Cl₃Mo (space group C2/m)
functional: PBE
magnetic moment: 0.0 μB per atom

YBr3 (space group R-3)
functional: HSE06
computed band gap: 5.0 eV

AsFeMnO₅ (space group C2/c)
functional: r²SCAN+U
magnetic moment: 0.0 μB per atom

Co₃Ge₂Na₃O₁₀ (space group C2/m)
functional: r²SCAN
density: 4.81 g/cm³
energy above competing phases: 19 meV/atom
cohesive energy: 4.69 eV/atom

sulvanite Cu₃S₄V (space group P4̄3m)
functional: the RPA on the volume (on PBEsol's orbitals)
volume by the RPA: 19.42 Å³ per atom
measured: volume = 19.59 Å³/atom (diffraction)

Bi₂GeTe₄ (space group R3̄m)
functional: PBEsol
volume: 31 Å³ per atom
measured: volume = 29.61 Å³/atom (diffraction)

AgF₁₂Sb₂ (space group P1̄)
functional: r²SCAN+rVV10
energy to give off F2: 2.52 eV per molecule
mass that the first step gives off as F2: 2.5 %

Al₂CoY (space group Cmcm)
functional: r²SCAN
density: 4.75 g/cm³
energy above competing phases: 15 meV/atom
cohesive energy: 4.50 eV/atom
states at Fermi level: 0.74 per eV per atom

HeHg₃ (space group P6₃/mmc)
functional: HSE06+D3
density: 10.84 g/cm³

C₂LiMgN (space group P6₃mc)
functional: r²SCAN+rVV10
volume: 10 Å³ per atom

AgScP2S6 (space group P-31c)
functional: r²SCAN+rVV10
volume: 21 Å³ per atom
measured: volume = 21.28 Å³/atom (diffraction)

AlRu₂Sc₄Zr₂ (space group Immm)
functional: r²SCAN
computed band gap: 0.0 eV

Na2Ti3O6 (space group C2/m), element: Li
functional: r²SCAN
largest strain on filling it with Li: 4.0 %
mean voltage of filling it with Li: 1.06 V
capacity on filling it with Li: 92 mAh/g

CsInSe₂ (space group I4/mcm)
functional: HSE06
computed band gap: 2.7 eV
measured: CsInSe2 (phase not stated): band gap = 2.81 eV

K₂SiZn (space group Cmcm)
functional: a learned potential, on a structure that the potential relaxed and DFT didn't
volume by a learned potential, on a structure that it relaxed and DFT didn't: 30.02 Å³ per atom
formation energy by a learned potential, on a structure that it relaxed and DFT didn't: -0.032 eV per atom
energy above rivals by a learned potential, on a structure that it relaxed and DFT didn't: 22 meV per atom

CsICl2 (space group R-3m)
functional: r²SCAN+rVV10
formation energy: -1.4 eV per atom
measured: formation enthalpy = -511 kJ/mol (powder, reaction calorimetry with aqueous silver nitrate)

F₆NaP (space group R3̄)
functional: r²SCAN0
volume: 13 Å³ per atom
measured: F6NaP (Fm-3m): volume = 13.79 Å³/atom (diffraction)

N₃NaSi₂ (space group Cmc2₁)
functional: derived from r²SCAN and from AFQMC on cohesion (with the RPA's size correction)
cohesive energy by AFQMC per volume: 0.514 eV/Å³

Fe₃Li₂O₁₂Te₂ (space group P1)
functional: r²SCAN+U
formation energy: -1.5 eV per atom

Se₇W₂ (space group P3m1)
functional: r²SCAN+rVV10
formation energy: -0.3 eV per atom

BiNaS₂ (space group C2/c)
functional: r²SCAN+rVV10
formation energy: -0.9 eV per atom

CuNaS₂Zn (space group P3m1)
functional: HSE06
computed least direct gap: 1.43 eV

KPt₂Si₂ (space group I4/mmm)
functional: r²SCAN
density: 8.30 g/cm³
cohesive energy: 4.82 eV/atom
states at Fermi level: 0.354 per eV per atom

Mn2F5 (space group C2/c)
functional: r²SCAN+U+rVV10
magnetic moment: 1.3 μB per atom